First-principles data

YCoSi2 (Cmcm) by isotropic Eliashberg theory in r2SCAN -> superconducting temperature by isotropic Eliashberg theory 1.1 K
Ag2MgGeS4 (I-4) by strained cells' levels (r2SCAN, without spin-orbit coupling) -> electrons' deformation potential 4.5 eV
triclinic SnHf3O8 (P1), gap: G0W0 by the Bethe-Salpeter equation (on r2SCAN's bands, from G0W0's gap) -> theoretical photon energy of the first bright exciton (counted from G0W0's gap) 5.43 eV
Pm2Mg3Hg3 (R3m) by r²SCAN -> volume 23.9 Å³ per atom
La2C2Te (C2/c) by HSE -> density 6.01 g/cm³, energy above competing phases 14 meV/atom
triclinic V2Ba2O7 (P-1) by r2SCANh -> electronic permittivity 3.30, lowest optical vibration at Γ 38 cm⁻¹, highest vibration at Γ, with the longitudinal shift 974 cm⁻¹
Sr3Ga2O6 (I4/mmm) by Boltzmann equation in r2SCAN -> share of the lattice thermal conductivity that is tunnelling between modes at 300 K by the Boltzmann equation in r2SCAN 9.69 %, ratio of the best direction's lattice thermal conductivity to the worst's at 300 K by the Boltzmann equation in r2SCAN 1.37, lattice thermal conductivity in its worst direction at 300 K by the Boltzmann equation in r2SCAN 4.52 W/(m K), mean width of the phonons, as a share of their frequency, at 300 K by the Boltzmann equation in r2SCAN 2.97 %, mean lattice thermal conductivity at 300 K by the Boltzmann equation in r2SCAN 5.64 W/(m K)
monoclinic GaZnAgTe3 (Cm) by HSE -> lattice thermal conductivity along a at 300 K by the Boltzmann equation in HSE06 3.02 W/(m K), lattice thermal conductivity along b at 300 K by the Boltzmann equation in HSE06 3.65 W/(m K), lattice thermal conductivity along c at 300 K by the Boltzmann equation in HSE06 2.84 W/(m K), free path beyond which half of the heat is carried at 300 K by the Boltzmann equation in HSE06 117.2 nm, mean lattice thermal conductivity with one isotope of each element at 300 K by the Boltzmann equation in HSE06 3.23 W/(m K), share of the heat-carrying phonons' scattering that is by four-phonon collisions at 300 K by the Boltzmann equation in HSE06 20.6 %
monoclinic ZnSrB2O5 (C2) by r²SCAN -> formation energy -2.61 eV per atom
monoclinic InBiO4 (P2_1/c) by Boltzmann equation in r2SCAN -> share of the lattice thermal conductivity that is tunnelling between modes at 300 K by the Boltzmann equation in r2SCAN 1.87 %, ratio of the best direction's lattice thermal conductivity to the worst's at 300 K by the Boltzmann equation in r2SCAN 1.32, lattice thermal conductivity in r2SCAN at 300 K in the worst direction 12.8 W/(m K), mean width of the phonons, as a share of their frequency, at 300 K by the Boltzmann equation in r2SCAN 1.23 %, mean lattice thermal conductivity at 300 K by the Boltzmann equation in r2SCAN 14.20 W/(m K)
orthorhombic GaCdSbS (Pca2_1) by r2SCANh -> static dielectric constant 11.5
monoclinic BaTeO3 (P2_1/m) by HSE -> electronic permittivity 3.45, lowest optical vibration at Γ 45 cm⁻¹, highest vibration at Γ, with the longitudinal shift 783 cm⁻¹
orthorhombic InLiTeS (I2_12_12_1) by strained cells' stresses (r2SCAN+rVV10) -> longitudinal modulus, as AMSET was given it 55 GPa
monoclinic MgDy4S7 (Cm) by r²SCAN -> volume 22.0 Å³ per atom
KNb3O8 (P21/c) by r2SCAN, at 300 K with vibrations -> volume at 300 K with vibrations by r2SCAN 13.43 Å³ per atom [observed: KNb3O8 (Cmcm): volume = 14.91 Å³/atom (diffraction)]
Y3Cu4Si4 (Immm), wavelength: 1550, thickness: 10 by r2SCAN, for the best-conducting or the mean polarisation (remark: above a zero of ε1 at 1.06 eV that is too damped to count) -> energy of the lowest plasmon for the best-conducting or the mean polarisation 15.77 eV